Calculated properties

1. GeInZn (F4̄3m): PBE (remark: without LO-TO splitting) highest phonon wavenumber at q = 0 (without LO–TO splitting) 128 1/cm
2. BBaF₂O₃Sc (P6̄2c): SevenNet-0 (machine-learned potential) (remark: without LO-TO splitting) highest phonon wavenumber at q = 0 (without LO–TO splitting) 1227 1/cm
3. BiTeCl (P63mc), +1.5% uniaxial strain along [0001]: MACE-MPA-0+D3(BJ) (machine-learned potential) (remark: without LO-TO splitting) highest phonon wavenumber at q = 0 (without LO–TO splitting) 212 1/cm
4. Al2AsP (P3m1): PBEsol (remark: without LO-TO splitting) highest phonon wavenumber at q = 0 (without LO–TO splitting) 413 1/cm
5. AlGaNP (R3m): PBE (remark: without LO-TO splitting) highest phonon wavenumber at q = 0 (without LO–TO splitting) 653 1/cm
6. SrCd2As2 (P-3m1), +1% uniaxial strain along [1-100]: PBEsol (remark: without LO-TO splitting) highest phonon wavenumber at q = 0 (without LO–TO splitting) 168 1/cm
7. β-MgPd₃ (Pm3̄m): PBE (remark: without LO-TO splitting) highest phonon wavenumber at q = 0 (without LO–TO splitting) 246 1/cm
8. Cd6ZnSTe6 (Cm): Stillinger-Weber (force field) (remark: without LO-TO splitting) highest phonon wavenumber at q = 0 (without LO–TO splitting) 344 1/cm
9. cubic perovskite calcium titanium trioxide, at 8 GPa: r²SCAN (remark: without LO-TO splitting) highest phonon wavenumber at q = 0 (without LO–TO splitting) 652 1/cm
10. HfZr3N4 (Pm-3m): PBEsol (remark: without LO-TO splitting) highest phonon wavenumber at q = 0 (without LO–TO splitting) 513 1/cm
11. Cu₂Sc (I4/mmm), +1.6% (001) biaxial strain: PET-MAD-S 1.6 (machine-learned potential) (remark: without LO-TO splitting) highest phonon wavenumber at q = 0 (without LO–TO splitting) 256 1/cm
12. wurtzite gallium(III) antimonide: LDA (remark: without LO-TO splitting) highest phonon wavenumber at q = 0 (without LO–TO splitting) 228 1/cm; vs expt.: GaSb (F-43m): highest zone-centre phonon = 226 cm⁻¹ (by Raman scattering, on a bulk sample)
13. BGaNP (P3m1), at 5 GPa: PBEsol (remark: without LO-TO splitting) highest phonon wavenumber at q = 0 (without LO–TO splitting) 927 1/cm
14. AgBiO2 (R-3m), +1.5% biaxial strain in the (0001) plane: PBE (remark: without LO-TO splitting) highest phonon wavenumber at q = 0 (without LO–TO splitting) 518 1/cm
15. GePb₂Se₃ (P3̄m1): PBEsol (remark: without LO-TO splitting) highest phonon wavenumber at q = 0 (without LO–TO splitting) 167 1/cm
16. niobium(IV) selenide, two-dimensional (2D) nanosheet: GFN1-xTB (tight binding) (remark: without LO-TO splitting) highest phonon wavenumber at q = 0 (without LO–TO splitting) 266 1/cm